{"formula": "Rh2TeBr5", "sg": "P-1, triclinic", "xc": "r²SCAN+D4", "atomic volume [Å^3/atom]": 25.8}
{"formula": "Na2GeIrO6", "sg": "P21/c", "xc": "r²SCAN", "atomic volume [Å^3/atom]": 10.2}
{"formula": "MnH2CPO6", "sg": "C2/m, monoclinic", "xc": "r²SCAN+U", "atomic volume [Å^3/atom]": 10.5}
{"formula": "Au3I5", "sg": "I4/m, tetragonal", "xc": "r²SCAN+D4", "atomic volume [Å^3/atom]": 35.4}
{"formula": "GaCu4Ca", "sg": "P-6m2, hexagonal", "xc": "r²SCAN", "atomic volume [Å^3/atom]": 15.3}
{"formula": "Ga2Ca3N4", "sg": "C2/c, monoclinic", "xc": "r²SCAN", "atomic volume [Å^3/atom]": 13.6}
{"formula": "Co2PO5H", "sg": "Pnnm, orthorhombic", "xc": "r²SCAN+U", "atomic volume [Å^3/atom]": 11.2}
{"formula": "Ir3Mo", "sg": "P63/mmc, hexagonal", "xc": "PBE", "atomic volume [Å^3/atom]": 14.6, "experiment": "volume 14.29 Å³/atom (diffraction)"}
{"formula": "Os3V2Si", "sg": "I4/mmm, tetragonal", "xc": "r²SCAN", "atomic volume [Å^3/atom]": 13.2}
{"formula": "GaAsO3", "sg": "P21, monoclinic", "xc": "r²SCAN+rVV10", "atomic volume [Å^3/atom]": 13.3}
{"formula": "Mg3AlN3", "sg": "P2/m", "xc": "r²SCAN", "atomic volume [Å^3/atom]": 11.8}
{"formula": "NiCo3Mn2Si2", "sg": "P42/mcm, tetragonal", "xc": "r²SCAN", "atomic volume [Å^3/atom]": 11.1}